{"compound": "CoFe₄", "space_group": "#69", "system": "(001)-plane biaxial strain: -1%", "method": "DFT (PBEsol)", "cell parameter a [Å]": 2.767, "cell parameter along the b axis [Å]": 3.925, "lattice constant c [Å]": 19.98, "density [g cm⁻³]": 8.643, "average nearest-neighbor distance [Å]": 2.401, "minimum first-shell distance around Co [Å]": 2.401}
{"compound": "SnGe2SiO8", "space_group": "C2/m", "system": "-0.5% biaxial strain in the (001) plane", "method": "r2SCAN meta-GGA", "cell parameter a [Å]": 8.738, "cell parameter along the b axis [Å]": 5.823, "lattice constant c [Å]": 4.494, "density [g cm⁻³]": 6.103, "average nearest-neighbor distance [Å]": 1.838, "minimum first-shell distance around O [Å]": 1.767}
{"compound": "Li₂O₆TaV", "space_group": "#146", "system": "+1% uniaxial strain parallel to [0001]", "method": "DFT (PBE)", "cell parameter a [Å]": 5.093, "lattice constant c [Å]": 13.84, "density [g cm⁻³]": 5.475, "average nearest-neighbor distance [Å]": 1.864, "minimum first-shell distance around Ta [Å]": 1.878, "maximum first-shell Ta–neighbour separation r_max [Å]": 1.878}
{"compound": "B2 AlRu", "system": "under 7.5 GPa", "method": "DFT (PBE)", "cell parameter a [Å]": 2.969, "density [g cm⁻³]": 8.122, "average nearest-neighbor distance [Å]": 2.572, "minimum first-shell distance around Al [Å]": 2.572, "maximum first-shell Al–neighbour separation r_max [Å]": 2.572, "relative volume variation [%]": -3.351, "experiment": "AlRu (Pm-3m) at ambient pressure: a = 2.992 Å (quoted from Fleischer et al.); AlRu (B2, Pm-3m) at ambient pressure: density = 7.95 g/cm³"}
{"compound": "cubic K2SeBr6", "space_group": "Fm-3m", "method": "DFT (PBE)", "cell parameter a [Å]": 10.67, "density [g cm⁻³]": 3.478, "average nearest-neighbor distance [Å]": 2.861, "experiment": "a = 10.38 Å (K2PtCl6 type (J1_1))"}
{"compound": "Pb4SnSe5", "space_group": "I4/mmm", "method": "DFT (PBEsol)", "cell parameter a [Å]": 4.292, "lattice constant c [Å]": 30.39, "density [g cm⁻³]": 7.963, "average nearest-neighbor distance [Å]": 3.018, "minimum first-shell distance around Sn [Å]": 2.983, "maximum first-shell Sn–neighbour separation r_max [Å]": 3.035}
{"compound": "Cl₄Zr", "space_group": "#13", "method": "r2SCAN+D3(BJ)", "cell parameter a [Å]": 6.312, "cell parameter along the b axis [Å]": 7.351, "lattice constant c [Å]": 6.220, "density [g cm⁻³]": 2.837, "average nearest-neighbor distance [Å]": 2.393, "conventional-cell β [°]": 109.1, "experiment": "a = 6.361, b = 7.407, c = 6.256 Å (X-ray diffraction, on the paper's own axes), density = 2.8 g/cm³ (specific gravity)"}
{"compound": "As₂Nb₃P₂Ta", "space_group": "#8", "system": "(001)-plane biaxial strain: -1%", "method": "DFT (PBEsol)", "cell parameter a [Å]": 11.81, "cell parameter along the b axis [Å]": 3.331, "lattice constant c [Å]": 6.837, "density [g cm⁻³]": 8.635, "average nearest-neighbor distance [Å]": 2.527, "minimum first-shell distance around P [Å]": 2.498}